Computed values

When Sr$_2$FeTaO$_6$ (P4/mmm, #123) (+3% isotropic strain within the (001) plane) is calculated with r2SCAN meta-GGA, the net moment is 0.49 μB/atom. When Sc$_2$Cu$_6$Ge (C2/m, #12) (uniaxial strain ε = +3% along [100]) is calculated with MACE-MPA-0 (machine-learned potential), the energy relative to the unstrained cell is 3.223 meV/atom and the uniaxial stress, positive in tension is 1.792 GPa. When MoPdTe$_4$ (P2$_1$/c, #14) is calculated with HSE06 hybrid DFT, the volume is 23.8 Å³/atom. When Ca$_2$Ir$_2$Al (Immm, #71) is calculated with r2SCAN meta-GGA, the volume is 20.5 Å³/atom. We ran PET-OMat-S (machine-learned potential) on anti-K2NiF4-type Ca$_4$Bi$_2$O (shear strain of +2.4% between the [001] and [100] directions) and found that its energy relative to the unstrained cell is 1.220 meV/atom and its shear stress is 0.604 GPa. When SnInO$_4$ (I-4m2, #119) is calculated with DFT (PBEsol), the volume is 14.5 Å³/atom. We ran HSE06 hybrid DFT on Pb$_3$GeSe$_4$ (C2/m, #12) and found that its computed band gap is 0.39 eV. When MnAl$_6$Pb$_2$ (P-62m, #189) is calculated with DFT (PBEsol), the volume is 19.2 Å³/atom. When Y$_2$CoCrO$_6$ (R-3, #148) is calculated with vdW-DF-C09 (remark: doubtful: it includes the strain energy of another functional's geometry), the energy of formation is -2.84 eV/atom. When Fe$_2$Co$_2$Ni (R3m, #160) is calculated with SevenNet-l3i5 (machine-learned potential), the bulk modulus is 153 GPa. When Cu$_2$AuInTiSe$_4$ (P-42m, #111) is calculated with r2SCAN meta-GGA, the volume is 25.0 Å³/atom. When Si$_3$P$_4$ (P-43m, #215) (keeping the Si$_3$As$_4$ lattice) is calculated with WC, the computed smallest direct gap is 0.664 eV. When HfSiC2 (R3m) (+0.75% uniaxial strain along [0001]) is calculated with HSE06 hybrid DFT, the computed band gap is 1.39 eV. When Li3N (P6/mmm) is calculated with PET-OMat-S (machine-learned potential), the volume is 11.1 Å³/atom. Measurements on it find a volume of 11.36 Å³/atom (diffraction). We ran HSE06 hybrid DFT on LaMnAl$_6$ (P4/mmm, #123) (↑↓↑↓ spin stacking of (100) planes) and found that its net moment is 0.00 μB/atom. When MgHg2ZnTe4 (R3m) is calculated with DFT (PBEsol) (remark: without LO-TO splitting), the top optical phonon is 261 cm-1. We ran HSE06 hybrid DFT on wurtzite InP (shear strain of +1.5% between the [0001] and [1-100] directions) and found that its mean distance to the nearest neighbour is 2.549 Å, its shortest distance from P to its first shell of neighbours is 2.548 Å and its longest distance from P to its first shell of neighbours is 2.560 Å. We ran DFT (PBEsol) on LaEuAg$_{2}$Cu$_{2}$Ge$_{4}$ (#21) (on the lattice of SrEuAg2Cu2Ge4) and found that its density of states within about 0.2 eV of the Fermi level is 0.767 states/eV per atom, its spin polarisation near the Fermi level is 62.02 % and its largest spin moment on one atom is 6.732 μB. We ran rev-vdW-DF2 on SrAt$_2$ (P-3m1, #164) (keeping the CaAt$_2$ lattice) and found that its bulk modulus is 21 GPa. We ran DFT (PBEsol) on Ta$_3$W$_3$Ru$_2$ (Immm, #71) and found that its elastic Debye temperature is 308.2 K. When CrGeAl2 (I4/mmm) (at 20 GPa) is calculated with WC, the net moment is 0.00 μB/atom. When Cu$_3$BrI$_2$ (Imm2, #44) is calculated with r2SCAN meta-GGA, the transverse speed of sound in a polycrystal is 1.605 km/s and the elastic Debye temperature is 182.1 K. We ran MS-B86bl on HfTi$_2$PdNi$_3$P$_4$ (Pm, #6) (keeping the HfTi$_2$PdNi$_3$As$_4$ lattice) and found that its density of states within about 0.4 eV of the Fermi level is 0.391 states/eV per atom. When Fe$_4$PtPd (F-43m, #216) (uniaxial strain ε = +2% along [001]) is calculated with PBEsol+DMFT, the largest lasting moment of a d shell in the paramagnet is 2.026 μB and the largest instantaneous moment of a d shell is 2.471 μB.